Computed values

HSE06 gives HfZrGe2O8 in P-42m a computed minimum direct band gap of 2.755 eV.
Measurements on unstrained Ta2O5 (Amm2) find a band gap of 4.0 eV (powder, diffuse reflectance). EV93 predicts that tantalum(V) oxide in Pmmn (+0.5% [100] uniaxial strain) has a computed minimum direct band gap of 3.032 eV.
HSE06 predicts that GeSi₅ in P2/c has a computed minimum direct band gap of 1.090 eV.
TM predicts that ScKSnS₄ in Imma has a computed minimum direct band gap of 0.445 eV.
r2SCAN+SOC predicts that lead zirconium oxide in Amm2 (-0.75% [001] uniaxial strain) has a computed minimum direct band gap of 3.099 eV.
HSEsol gives ordered Hg₀.₅Cd₀.₅Se₀.₅Te₀.₅ in R3m (in the HgZnSeTe lattice) a computed minimum direct band gap of 0.170 eV.
HSE06+D3(BJ) predicts that C₂Cl₁₆Si₆ in P1̄ (1.5 GPa) has a computed minimum direct band gap of 5.845 eV.
In experiments on unstrained Sb2Se3 (orthorhombic, Pnma), the smallest direct gap is 1.17 eV (298 K). r2SCAN+D3(BJ) gives antimonselite (antimony(III) selenide) ([001]–[010] shear strain: +3%) a computed minimum direct band gap of 1.116 eV.
r2SCAN+rVV10 gives C38H22 in P21/c (at 2 GPa) a computed minimum direct band gap of 1.501 eV.
HSE06 gives CuAlSSe in I2₁2₁2₁ a computed minimum direct band gap of 2.668 eV.
rMS-RPBEl gives C22H12S2 in P21 (at 6 GPa) a computed minimum direct band gap of 1.284 eV.
SCAN+rVV10 gives PbHfSiO₅ in C2/c (biaxially strained by +1.5% in the (100) plane) a computed minimum direct band gap of 3.903 eV.
HSE06 gives PdSiSe₃ in C2/m (uniaxially strained by +2% along [100], zero transverse strain) a computed minimum direct band gap of 2.173 eV.
MN15-L predicts that 2H-BaNiO3 in P63/mmc has a computed minimum direct band gap of 1.870 eV.
PBEsol gives Zn₃P₂O₈ in P1̄ (-2.25% [010] uniaxial strain) a computed minimum direct band gap of 3.571 eV.
HSE06 predicts that Li₂PbSnS₂Se₂ in P2 (biaxially strained by -1.5% in the (001) plane) has a computed minimum direct band gap of 2.673 eV, a ΔE vs. the undeformed cell of 1.504 meV/atom and an average in-plane stress (σ_xx + σ_yy)/2 (tensile > 0) of -0.148 GPa.
r2SCAN gives Cd6S5Te in R3 (-0.5% uniaxial strain along [1-100]) a computed minimum direct band gap of 1.356 eV.
HSE06 predicts that ordered Sc₀.₁₂₅Al₀.₇₅Ga₀.₁₂₅N in P3m1 (+2.4% [0001] uniaxial strain) has a computed minimum direct band gap of 4.251 eV and a median optical excitation energy of 9.602 eV.
HSE06 gives Rb₂Ag₂HfS₄ in C222 a computed minimum direct band gap of 3.444 eV and a directional harmonic mean hole mass ⟨1/m_h*⟩⁻¹ of 0.820 m_e.
r2SCAN gives ordered Sr₀.₇₅Ca₀.₂₅CdO₂ in Pm (in the Sr₃CaZn₄O₈ lattice) a computed minimum direct band gap of 1.402 eV.
r2SCAN+D3(BJ) gives POCl₃ in Pmn2₁ a computed minimum direct band gap of 5.288 eV.
HSE06+D3 gives C₆H₁₁NO₂ in Pna2₁ a computed minimum direct band gap of 6.606 eV and a directional harmonic mean hole mass ⟨1/m_h*⟩⁻¹ of 1.994 m_e.
MGGAC predicts that C₂H₄Bi₄ in Cc has a computed minimum direct band gap of 0.981 eV.
r2SCAN+rVV10 predicts that SbAlCl₆ in C2/m (biaxially strained by +1% in the (010) plane) has a computed minimum direct band gap of 3.972 eV.
evGW0@PBEsol gives dry ice (carbon dioxide) (6 GPa) a computed minimum direct band gap of 11.10 eV.
In experiments on unstrained ZnSnP2 (I-42d), the band gap is 1.45 eV (298 K). LDA gives chalcopyrite zinc tin phosphide (biaxially strained by +3% in the (110) plane) a computed minimum direct band gap of 0.222 eV.
LDA gives ordered PbZr₀.₅Ti₀.₅O₃ in P4/mmm a computed minimum direct band gap of 1.559 eV.
Experimentally, MgTe (F-43m) at ambient pressure has a band gap of 3.67 eV (2 K). HSE06 gives magnesium telluride in F4̄3m (3 GPa) a computed minimum direct band gap of 3.600 eV and a directional harmonic mean hole mass ⟨1/m_h*⟩⁻¹ of 0.422 m_e.
LDA gives KTlAu₂I₄ in I222 a computed minimum direct band gap of 2.505 eV.
r2SCAN predicts that ZrPtO₄ in I4₁md has a computed minimum direct band gap of 1.431 eV.
AM05+U predicts that calcium acetylide-II in C2/c has a computed minimum direct band gap of 2.452 eV.
N12-SX predicts that a sheet of In2Si2P3Br3 has a computed minimum direct band gap of 2.531 eV.